First-principles data

When Al₂Cu₂SeSTe₂ [C2, no. 5] (-1.5% axial strain in the [010] direction) is calculated with r2SCAN, the frequency of the lowest Γ-point optical mode (negative values denote imaginary frequencies) is 61.61 cm^-1.
When ZrHfSbN [P-6m2, no. 187] is calculated with MACE-MPA-0 (machine-learned potential), the frequency of the lowest Γ-point optical mode (negative values denote imaginary frequencies) is 56.97 cm^-1.
When Ba3HfSn2O9 [P-3m1] is calculated with HSE06+BSE, the n at 589 nm including e–h interaction is 2.095.
We ran r2SCAN on InGa₃N₄ [R3m, no. 160] and found that its theoretical band-gap energy is 0.94 eV. In experiments on In0.25Ga0.75N (alloy, wurtzite, P63mc), the band gap is 2.71 eV (film, spectroscopic ellipsometry).
When IrMo₃Ti₄ [Pmmm, no. 47] is calculated with r2SCAN, the E_f is -0.35 eV per atom.
When scheelite-type ScVO4 [I41/a] (+1.5% biaxial strain in the (001) plane) is calculated with evGW0@r²SCAN, the theoretical band-gap energy is 4.53 eV. In the lab, unstrained ScVO4 (I41/amd) shows an optical gap of 3.49 eV (77 K, lowest band of the luminescence excitation spectrum).
We ran r2SCAN on Pb₂Cu₂ScCa [P-3m1, no. 164] and found that its E_f is -0.39 eV per atom.
When AlSnTe3 [P-31m] is calculated with SCAN, the electron band mass is 0.10 m_0.
When CuAuPd₂ [P4/mmm, no. 123] is calculated with r²SCAN+D3(BJ), the volume per atom is 14.4 Å^3/atom.
When HInO₂ [R3m, no. 160] is calculated with HSE06, the E_f is -1.45 eV per atom.
We ran vdW-DF-cx on CaMg₂BN₃ [P6₃/mmc, no. 194] (under biaxial strain of -1.5% in the (0001) plane, other dimensions fixed) and found that its density of states N(E) averaged over approximately E_F ± 0.4 eV is 0.182 states/eV per atom.
We ran HSE06 on ZnMgHg₄SeTe₅ [Cm, no. 8] and found that its electron band mass is 0.05 m_0.
We ran r2SCAN on InScO₃ [R-3, no. 148] and found that its lattice parameter a is 5.418 Å, its lattice parameter c is 14.41 Å, its mass per unit volume is 5.651 g/cm3 and its mean distance to the closest neighbouring atom is 2.078 Å.
When MgRbAs₃O₆ [R3, no. 146] is calculated with PBEsol (remark: without LO-TO splitting), the highest Γ-point phonon frequency is 844 cm^-1.
We ran r2SCAN on Pd₄NbTa [C2/m, no. 12] and found that its density of states N(E) averaged over approximately E_F ± 0.4 eV is 0.595 states/eV per atom, its maximum zone-centre vibrational frequency of the computational cell is 212.4 cm^-1 and its mixing energy relative to TaPd₂ and NbPd₂ in the Immm structure is 1.360 meV per atom.
We ran rVV10 on O [P4₂/mnm, no. 136] (pressure: 3 GPa) and found that its maximum local spin moment is 0.812 μ_B.
We ran PBEsol on Ga₆RuFe [Pmn2₁, no. 31] and found that its E_f is -0.32 eV per atom.
We ran r2SCAN on Heusler GaCo₂Fe ((001) in-plane biaxial strain of +0.8%) (remark: without LO-TO splitting) and found that its highest Γ-point phonon frequency is 264 cm^-1.
We ran SOGGA11 on MgTiPtIr [F-43m] and found that its density of states N(E) averaged over approximately E_F ± 0.2 eV is 0.673 states/eV per atom and its average Fermi velocity is 4.276 10⁵ m/s.
When InZnBa₂ [P4/mmm, no. 123] is calculated with LAK, the density of states N(E) averaged over approximately E_F ± 0.2 eV is 0.735 states/eV per atom and the average Fermi velocity is 3.761 10⁵ m/s.
We ran PBEsol+DMFT on MnCo4Ga3 [R-3m] (-2.4% biaxial strain in the (0001) plane) and found that its max. long-lived d moment (PM state) is 3.320 μ_B and its largest instantaneous d-shell magnetic moment is 3.521 μ_B.
We ran PBEsol on BiLa₄AsSb₂ [P2/m, no. 10] and found that its frequency of the lowest Γ-point optical mode (negative values denote imaginary frequencies) is 57.64 cm^-1.
When TiGeO4 [Cmmm] (+0.75% uniaxial strain along [001]) is calculated with r2SCAN, the lattice parameter a is 6.369 Å, the lattice parameter b is 6.413 Å, the lattice parameter c is 2.924 Å, the mass per unit volume is 5.130 g/cm3, the mean distance to the closest neighbouring atom is 1.912 Å and the smallest first-neighbour distance of oxygen is 1.905 Å.
When AgCd2GaSe2S2 [Fmm2] is calculated with PBEsol, the E_f is -0.53 eV per atom.
We ran PBEsol on MoZnSrBaO₆ [F-43m, no. 216] (remark: doubtful: two programs disagree under PBEsol) and found that its ε_s is 50.5.
When Ni₂NbSi₃ [P-4m2, no. 115] is calculated with r2SCAN, the density of states N(E) averaged over approximately E_F ± 0.2 eV is 0.479 states/eV per atom.
When B1 HfC ((111) in-plane biaxial strain of +2%) is calculated with SG4, the volume per atom is 12.5 Å^3/atom.
We ran MACE-MPA-0+D3(BJ) (machine-learned potential) on ScKSe₂ [R3m, no. 160] and found that its volume per atom is 25.6 Å^3/atom.
When Ga₃AlBa₄O₁₀ [Fmm2, no. 42] is calculated with HSE06, the theoretical band-gap energy is 2.47 eV.
When SrTeF₆ [Fm-3m, no. 225] (in the unit cell of CaTeF₆) is calculated with DD-r²SCANH, the theoretical minimum direct band gap is 8.197 eV.
When TiZr₂S₃H₃Br₃ [Cm, no. 8] is calculated with PBEsol+DMFT, the max. long-lived d moment (PM state) is 0.059 μ_B and the largest instantaneous d-shell magnetic moment is 1.488 μ_B.
We ran HSE06 on Ir₅TiP [P4/mmm, no. 123] and found that its E_f is -0.74 eV per atom.